- CO2 in Fddd: GGA-PBEsol volume 8.1 Å³ per atom [experiment: CO2 (Pa-3): volume = 14.82 Å³/atom (150 K, diffraction)]
- wurtzite BP in P6_3mc: HSE03 calculated smallest direct gap 3.431 eV [experiment: BP (F-43m): smallest direct gap = 4.25 eV (film, photo- and electroreflectance)]
- CaEu2Al3Ge3 in P6_3/mmc: PBE+U energy of formation -0.49 eV per atom
- ordered ZnS0.5Te0.5 in P6_3mc: GGA-PBEsol (remark: without LO-TO splitting) top optical phonon 324 cm⁻¹